First-principles data

HSE06 predicts that monoclinic HfZrGe2 (Pm, monoclinic) has a density of states within about 0.4 eV of the Fermi level of 0.289 states/eV per atom, a highest zone-centre vibration of the computed cell of 269.5 cm⁻¹ and an energy of mixing from ZrGe and HfGe in the Cmcm structure of -0.270 meV/atom.
Measurements on GeSe (P63mc) find a highest zone-centre phonon of 269 cm⁻¹ (gamma, hexagonal layered, Raman spectroscopy). LDA gives hexagonal germanium selenide (remark: without LO-TO splitting) a highest zone-center phonon frequency of 259 cm⁻¹.
HSE06 gives Al5N2Sb3 (Imm2) a density of states within about 0.4 eV of the Fermi level of 0.110 states/eV per atom.
GFN1-xTB (tight binding) gives trigonal WSi5C6 (P3m1, trigonal) (remark: without LO-TO splitting) a highest zone-center phonon frequency of 785 cm⁻¹.
r²SCAN+SOC gives monoclinic RbNaIn2Br4 (P2/m, monoclinic) (at the lattice parameters of KNaIn2Br4) a theoretical smallest direct gap of 2.480 eV.
PET-OMat-S (machine-learned potential) predicts that orthorhombic CaPd2Al (Pmmn, orthorhombic) has a lowest optical phonon at the zone centre (negative if imaginary) of 71.46 cm⁻¹.
OFR2 gives cubic NbNiSn (F-43m, cubic) (pressurized to 3 GPa) a volume of 17 Å³ per atom.
SevenNet-0 (machine-learned potential) predicts that GdAgO2 (R-3m) (remark: without LO-TO splitting) has a highest zone-center phonon frequency of 598 cm⁻¹.
Experiment gives BaWO4 (tetragonal, I41/a) at ambient pressure a = 5.614, c = 12.715 Å and a density of 6.35 g/cm³. r²SCAN predicts that scheelite-type barium tungstate (pressurized to 6 GPa) has a lattice constant a of 5.531 Å, a lattice constant c of 12.19 Å, a density of 6.858 g/cm³, a mean distance to the nearest neighbour of 1.924 Å, a shortest distance from W to its first shell of neighbours of 1.778 Å and a longest distance from W to its first shell of neighbours of 1.778 Å.
As measured, unstrained MoIr (Pmma) has a band gap of 0 eV (a metal, no gap). vdW-DF2 gives B19 MoIr (Pmma) (-2% biaxial strain in the (001) plane) a theoretical band gap of 0.0 eV.
Experimentally, LiNbO3 (R3c) has a static permittivity of 28 (single crystal, 298 K, component along modulating field). GGA-PBEsol gives ilmenite-type LiNbO3 (R-3) a static dielectric constant of 22.
HSE06 predicts that hexagonal NbRuPd (P63/mmc, hexagonal) has a formation energy of -0.3 eV per atom.
PET-OMat-S (machine-learned potential) predicts that hexagonal TiIrGe (P-6m2, hexagonal) (ε_[0001] = -0.75%, uniaxial) (remark: without LO-TO splitting) has a highest zone-center phonon frequency of 256 cm⁻¹.
GGA-PBEsol gives rhombohedral BaMgSe2O6 (R-3, rhombohedral) a bulk modulus of 61 GPa.
GGA-PBEsol predicts that tetragonal In2SbSe (P4/mmm, tetragonal) has a density of states within about 0.2 eV of the Fermi level of 0.328 states/eV per atom and a mean Fermi velocity of 9.753 10⁵ m/s.
LDA predicts that monoclinic Hg2Cd3 (C2/m, monoclinic) (remark: doubtful: it relaxed to a cell whose proportions differ from the given one's by over 8%) has a lowest optical phonon at the zone centre (negative if imaginary) of 50.63 cm⁻¹.
GGA-PBEsol gives orthorhombic CuSbS (Pmn21, orthorhombic) a density of states within about 0.2 eV of the Fermi level of 0.343 states/eV per atom, a shear modulus (Hill average) of 23.55 GPa, a Young's modulus (Hill average) of 64.71 GPa, a Drude plasma energy (mean over directions) of 4.216 eV, a resistivity times mean free path, ρλ (mean over directions) of 18.21 10⁻¹⁶ Ω m² and a Poisson's ratio (Hill average) of 0.374.
HSE06 gives Sn2GeSi2C (Cm) a theoretical band gap of 0.0 eV.
PBEsol+D3(BJ) predicts that monoclinic In2GaAlAs3P (Cm, monoclinic) ((001) in-plane biaxial strain of +1%) has a theoretical smallest direct gap of 0.472 eV.
CHGNet 0.3.0 (machine-learned potential) predicts that rhombohedral MgCdS2 (R3m, rhombohedral) ((0001) in-plane biaxial strain of +1.5%) has a volume of 25 Å³ per atom.
optB88-vdW gives tetragonal ZrNbAs (I4/mmm, tetragonal) (at the lattice parameters of ZrNbSb) a theoretical band gap of 0.0 eV.
r²SCAN gives γ-titanium aluminide (-3% strain along [001], no Poisson relaxation) a lowest optical phonon at the zone centre (negative if imaginary) of 298.3 cm⁻¹.
TM gives cubic Ba2ZrNbO6 (Fm-3m, cubic) (pressurized to 4 GPa) a density of states within about 0.2 eV of the Fermi level of 0.212 states/eV per atom.
GGA-PBEsol predicts that chalcopyrite CuBSe2 (ε_[110] = -3%, uniaxial) has an energy relative to the unstrained cell of 7.312 meV/atom and a uniaxial stress, positive in tension of -4.788 GPa.
GGA-PBEsol gives cubic LaPdAs (F-43m, cubic) a lowest optical phonon at the zone centre (negative if imaginary) of 112.0 cm⁻¹ and a birefringence (extraordinary less ordinary index) of 0.000.
HSE06 predicts that MgLu3O (Pm-3m) has a formation energy of -1.1 eV per atom.
GGA-PBEsol gives rhombohedral In3GaAlN5 (R3m, rhombohedral) (remark: without LO-TO splitting) a highest zone-center phonon frequency of 756 cm⁻¹.
r²SCAN+D4 predicts that Zn6S5Te (Cm) (+2% uniaxial strain along [010], other dimensions held) has an energy relative to the unstrained cell of 3.211 meV/atom and a uniaxial stress, positive in tension of 2.439 GPa.
vdW-DF3-opt2 predicts that orthorhombic niobium carbide (NbC) (Cmcm, orthorhombic) (at the lattice parameters of NbB) has a density of states within about 0.2 eV of the Fermi level of 0.573 states/eV per atom and a mean Fermi velocity of 5.578 10⁵ m/s.
HSE06 gives rhombohedral Sc2NS (R3m, rhombohedral) a lowest optical phonon at the zone centre (negative if imaginary) of 224.0 cm⁻¹.
rMS-RPBEl predicts that hexagonal Cu6MgAl (P-6m2, hexagonal) (at the lattice parameters of Cu6ZnAl) has a theoretical band gap of 0.0 eV.
r²SCAN predicts that tetragonal CaTaIr (P4/nmm, tetragonal) (at the lattice parameters of CaHfIr) has a resistivity at 300 K of 17 μΩ cm.